Simulation summary

BaLa2Fe in R-3m was studied in r2SCAN meta-GGA, where its atomic volume equals 36.9 Å³/atom.
AlB$_{4}$N$_{5}$ in I-4m2 ((100) biaxial strain, ε$_{∥}$ = -1.5%, ε$_{⊥}$ = 0) was studied in TASK, where its directionally averaged hole effective mass (harmonic mean) equals 0.932 m_e.
Within DSH, CdMg$_{2}$I$_{6}$ in C2/m (at a pressure of 2 GPa) is found to have a calculated minimum direct band gap of 4.270 eV.
Within HSE06+D3, C$_{5}$N$_{4}$ in R3c is found to have a calculated bandgap energy of 7.66 eV.
Within DFT (PBEsol), Al$_{5}$Mn$_{2}$Hf in I4/mmm is found to have a calculated bandgap energy of 0.00 eV.
C4F6 in R-3m (+3% biaxial strain in the (0001) plane, other dimensions held) was studied in rVV10, where its E$_{strained}$ − E$_{unstrained}$ equals 1.416 meV atom⁻¹ and its ⟨σ$_{∥}$⟩ (tension positive) equals 0.496 GPa.
Si$_{7}$Ge$_{2}$Sn$_{5}$ in R3m (at a pressure of 3 GPa) was studied in GW (G0W0 from r2SCAN), where its calculated bandgap energy equals 0.61 eV.
MoTiSe$_{2}$Te$_{2}$ in P3m1 ((0001) biaxial strain, ε$_{∥}$ = +2.4%, ε$_{⊥}$ = 0) was studied in rev-vdW-DF2, where its E$_{strained}$ − E$_{unstrained}$ equals 10.60 meV atom⁻¹ and its ⟨σ$_{∥}$⟩ (tension positive) equals 3.150 GPa.
Within DFT (PBEsol), P$_{2}$O$_{2}$Te in I4/mmm is found to have a DOS near E$_{F}$ (about ±0.2 eV) of 0.216 states/eV per atom.
Within r2SCAN meta-GGA, SiGe2N4 in P21/m is found to have a calculated minimum direct band gap of 3.476 eV.
Within LDA+SOC, Au$_{2}$Se in Pn-3m is found to have an electron band mass of 0.36 m_e.
Within r2SCAN meta-GGA, CaSr$_{4}$O$_{5}$ in I4/m is found to have an enthalpy of formation of -3.04 eV per atom.
Within r2SCAN meta-GGA, NbCrF6 in P4/mmm is found to have a mass density of 3.221 g cm⁻³, a ⟨d$_{NN}$⟩ of 1.972 Å, a length of lattice vector a of 5.797 Å, a length of lattice vector c of 3.971 Å and a mean bond length between the Cr site and its 6 nearest neighbours of 2.085 Å.
Sc4C3 in I-43d (-2.4% biaxial strain in the (110) plane, other dimensions held) was studied in r2SCANh, where its calculated bandgap energy equals 0.87 eV.
Pb3GeTeSSe2 in C2/m (at the lattice parameters of Pb3SnTeSSe2) was studied in r2SCAN meta-GGA, where its electron band mass equals 0.18 m_e.
Within HSE06 hybrid DFT, Fe$_{2}$CrMn$_{5}$Mo$_{4}$ in C2/m is found to have a DOS near E$_{F}$ (about ±0.4 eV) of 0.737 states/eV per atom.
Mg$_{4}$HgS$_{5}$ in I-4 was studied in optB88-vdW (remark: doubtful), where its directionally averaged hole effective mass (harmonic mean) equals 0.660 m_e.
CaPdO3 in P63/mmc (at 8 GPa) was studied in HSE06 hybrid DFT, where its calculated bandgap energy equals 3.02 eV.
Within DFT (PBEsol), Ga$_{3}$Co$_{4}$Fe in R-3m is found to have a calculated bandgap energy of 0.00 eV.
Nb$_{4}$W in C2/m was studied in r2SCAN meta-GGA, where its mean bond length between the Nb site and its 8 nearest neighbours equals 2.835 Å.
Within revTPSS, Pd$_{2}$B in I4/mcm (at the lattice parameters of Co$_{2}$B) is found to have a DOS near E$_{F}$ (about ±0.4 eV) of 0.317 states/eV per atom.
Within r2SCAN meta-GGA, PbGe$_{4}$O$_{9}$ in C2 is found to have a length of lattice vector a of 7.364 Å, a unit-cell edge length b of 11.50 Å, a length of lattice vector c of 4.662 Å, a mass density of 5.951 g cm⁻³, a ⟨d$_{NN}$⟩ of 1.811 Å and a conventional-cell β of 114.9 °. When PbGe4O9 (C2) is measured, a = 7.328, b = 11.447 Å (diffraction structure determination, on the paper's own axes). When PbGe4O9 (otjisumeite) is measured, the density is 5.77 g/cm³ (single crystal, calculated from X-ray cell).
Within r2SCAN meta-GGA, double perovskite NiMoBa$_{2}$O$_{6}$ (remark: not the ground state) is found to have a bulk modulus B$_{0}$ of 145 GPa.
Sr$_{4}$SiGe$_{3}$ in Cm was studied in r2SCAN meta-GGA, where its enthalpy of formation equals -0.68 eV per atom.
AuPtO$_{2}$ in P2/m (-2% axial strain in the [001] direction) was studied in r2SCAN meta-GGA, where its length of lattice vector a equals 6.063 Å, its unit-cell edge length b equals 3.114 Å, its length of lattice vector c equals 6.097 Å, its mass density equals 12.45 g cm⁻³, its ⟨d$_{NN}$⟩ equals 2.089 Å and its d$_{min}$(Au–first shell) equals 1.993 Å.
TaRuN in P4/nmm was studied in DFT (PBEsol), where its DOS near E$_{F}$ (about ±0.2 eV) equals 0.701 states/eV per atom.
Within DFT (PBEsol), NiO in Fm-3m (+0.8% biaxial strain in the (001) plane) (remark: not the ground state; doubtful) is found to have an atomic volume of 8.7 Å³/atom. Experiment gives unstrained NiO (Fm-3m) a volume of 9.08 Å³/atom (diffraction).
Within GW (G0W0 from HSE06), AlGaSc$_{2}$N$_{4}$ in I-4 (+1.5% axial strain in the [110] direction) is found to have a calculated minimum direct band gap of 4.442 eV.
Within rev-vdW-DF2, AlSF in P-1 is found to have an atomic volume of 17.0 Å³/atom.
Within HSE06 hybrid DFT, CoRuMo in P6$_{3}$/mmc (+2.25% axial strain in the [1-100] direction) is found to have a calculated bandgap energy of 0.00 eV.
Within HSE06 hybrid DFT, SnAgSb in P3m1 (remark: doubtful: it includes the strain energy of another functional's geometry) is found to have an enthalpy of formation of 0.16 eV per atom.
Within WC, MoPd2 in I4/mmm is found to have a DOS near E$_{F}$ (about ±0.4 eV) of 0.752 states/eV per atom.